DFT results

Crystal, Space group, System, Functional, Remark, Result, experimental value
Mg₅In₅Ga₂(001) surface, C2/m, "terminated by a half layer of MgIn₂, with Mg₂In beneath", DFT (r2SCAN), -, outer atoms move out from slab middle (In) -0.23 Å; outer atoms move out from slab middle (Mg) -0.08 Å, -
Cu₂InAlSe₃S(100) surface, P1, "Se-terminated, with In, Se and Al beneath, from the bulk band edges", hybrid DFT (HSE06), -, electron affinity 4.2 eV, -
Cu₃AsSe₃S(110) surface, Cm, "Se-terminated, with Cu beneath", DFT (r2SCAN), -, work function 5.5 eV, -
Ca₂TiO₄(111) surface, Fddd, "Ca-terminated, with O beneath, from the bulk band edges", DFT (r2SCAN), -, electron affinity 0.3 eV, -
EuZnGe, P6₃/mmc, "neutral vacancy on the germanium sublattice, Ge-rich limit", DFT (r2SCAN), -, formation energy 2.6 eV, -
Y2ScInS6, R3, "In on Y's site, site 3a at 0 0 0.5, in the growth that favours it most", r²SCAN with HSE06 band edges, -, formation energy with Fermi level at valence band top (charge +2) -0.69 eV; formation energy with Fermi level at valence band top (charge 0) 0.06 eV, -
Y₂Si₉B₃₆C(001) surface, Cm, "B-terminated, with SiB₂ beneath and, on the other side, terminated by 2 Y, with SiB beneath", DFT (r2SCAN), -, mean surface energy 2.63 J/m²; mean tensile surface stress averaged over directions 2.1 N/m, -
ScAl₇N₈, Cm, "vacancy on the nitrogen sublattice, on the 2a site, fractional coordinates 0.76, 0, 0.65", hybrid DFT (HSE06), further charges may be stable, zero phonon line (hole capture at charge 0) 3.62 eV; relaxation energy (hole capture at charge 0) 0.67 eV; mean phonon energy (hole capture at charge 0) 73 meV; lower bound on the Huang Rhys factor (hole capture at charge 0) 9.2; classical barrier to nonradiative capture (hole capture at charge 0) 3.22 eV; emission peak if radiative (hole capture at charge 0) 2.95 eV, -
zinc-blende AlAs, -, "diffusion of interstitial nitrogen, neutral charge state, unpaired electrons: 1", DFT (r2SCAN), -, migration barrier (in all three dimensions) 1.71 eV, -
CsYCdSe₃, Cmcm, "vacancy on the selenium sublattice, 8f (0, 0.38, 0.54)", r²SCAN+rVV10 with HSE06 band edges, further charges may be stable, zero phonon line (electron capture at charge +1) 1.99 eV; relaxation energy (electron capture at charge +1) 0.68 eV; mean phonon energy (electron capture at charge +1) 17 meV; lower bound on the Huang Rhys factor (electron capture at charge +1) 40.9; classical barrier to nonradiative capture (electron capture at charge +1) 0.64 eV; emission peak if radiative (electron capture at charge +1) 1.31 eV, -
Be2TeS, I-42d, N on S's site, r²SCAN with HSE06 band edges, further charges may be stable, transition level above valence band (0/-1) 0.48 eV; transition level below conduction band (0/-1) 2.51 eV, -
MoTe₂, P6₃mc, -, r²SCAN+rVV10, -, calculated least direct gap 1.11 eV; calculated band gap with spin-orbit coupling 0.94 eV, "MoTe2 (2H (alpha), P63/mmc): band gap = 0.96 eV (77 K, scanning tunneling spectroscopy); MoTe2 (P63/mmc): smallest direct gap = 1.06 eV (spectroscopic ellipsometry)"
Zr₂TiC₃(101̄0) surface, P3̄m1, "terminated by C (out of ZrC), with Zr (out of ZrC) and TiC beneath", DFT (r2SCAN), -, tensile surface stress averaged over directions -1.8 N/m, -
Sc2Se3, P-3m1, -, r²SCAN+rVV10, -, nearest neighbours (Sc–Se) 2.60 Å, -
Ag₂Ga₂Te₃Se, C2, vacancy on the selenium sublattice, r²SCAN+rVV10 with HSE06 band edges, -, zero phonon line (electron capture at charge 0) 0.79 eV; relaxation energy (electron capture at charge 0) 0.95 eV, -
Sr₂AgIrO₆(001) surface, P1̄, "Sr₂O₂-terminated, with O and AgIrO₂ beneath, from the bulk band edges", hybrid DFT (HSE06), -, ionization potential 4.2 eV, -
MnV₂TeO₇, P1̄, "neutral vacancy on the tellurium sublattice, Te-rich limit", r²SCAN+U, -, formation energy 1.8 eV, -
PrFeGe₃(001) surface, I4mm, "terminated by 2 Ge, with Fe beneath and, on the other side, Ge-terminated, with Pr beneath", DFT (r2SCAN), -, mean surface energy 1.06 J/m²; mean tensile surface stress averaged over directions 1.3 N/m, -
A15 Ti₃Ir(110) surface, -, "terminated by a half layer of Ti, with Ti and Ir beneath", DFT (r2SCAN), -, outer atoms move out from slab middle (Ti) -0.40 Å, -
Cu3Au-type ScIr₃(100) surface, -, "terminated by a half layer of Ir, with ScIr beneath", DFT (r2SCAN), -, surface energy 2.6 J/m², -
Hf0.5Zr0.5B2, P6/mmm, random alloy, DFT (r2SCAN), -, mixing energy 1.1 meV/atom; interaction parameter 0.013 eV per shared site; density 8.59 g/cm³; volume above Vegard's law 0.0 %, -
SrZn5, P6/mmm, "(10-10) surface, ending in Zn over 2 Zn", DFT (r2SCAN), -, work function 4.1 eV, -
YbGa2Al2, I4/mmm, "(001) surface, ending in half a plane of Yb over Ga", DFT (r2SCAN), -, surface energy 0.9 J/m², -
CaSc2TiO6, R3, Sc on Ca's site, r²SCAN with HSE06 band edges, "further charges may be stable; Its formation energy is below zero at every Fermi level, so either the crystal takes up this defect in bulk, or a competing phase that would limit it isn't listed", unpaired electrons (charge +1) 0.00; unpaired electrons (charge 0) 1, -
Ba₂CaC₆O₆N₆, R3̄, silicon replacing nitrogen, r²SCAN with HSE06 band edges, -, transition level above valence band (+3/+2) 0.85 eV; transition level below conduction band (+3/+2) 5.18 eV; transition level above valence band (+2/+1) 2.11 eV; transition level below conduction band (+2/+1) 3.92 eV; transition level above valence band (+1/0) 3.19 eV; transition level below conduction band (+1/0) 2.83 eV, -
alpha-quartz SiO2, P3221, C on O's site next to S on O's site, DFT (r2SCAN), the host may rearrange around C_O–S_O(+2), transition level above valence band (+2/+1) 0.93 eV, -
ZnInGaO4, Cmcm, "F on O's site, site 8f at 0 0.24 0.51", r²SCAN with HSE06 band edges, -, transition level above valence band (+1/0) 2.72 eV; transition level below conduction band (+1/0) 0.02 eV, -
SrCa2P2, P-3m1, Nd on Ca's site, r²SCAN+rVV10 with HSE06 band edges, further charges may be stable, unpaired electrons outside 4f shells (charge +1) 0.00; unpaired electrons outside 4f shells (charge 0) 1, -
Gd₀.₂₅Y₀.₇₅VO₃, Pnma, random alloy, r²SCAN+U, -, formation energy -3.3 eV per atom, -
V₅Te₄(201̄) surface, C2/m, "Te-terminated, with V beneath", DFT (r2SCAN), -, moment within spheres of topmost atoms (V) 1.85 μB, -
CaNiSn₂(100) surface, Cmcm, "CaNiSn₂-terminated, with CaNiSn₂ beneath", DFT (r2SCAN), -, surface energy 1.0 J/m², -
Ti₃GaC₂ MAX phase(101̄0) surface, -, "terminated by a half layer of TiGa, with TiC beneath", DFT (r2SCAN), -, surface energy 2.9 J/m², -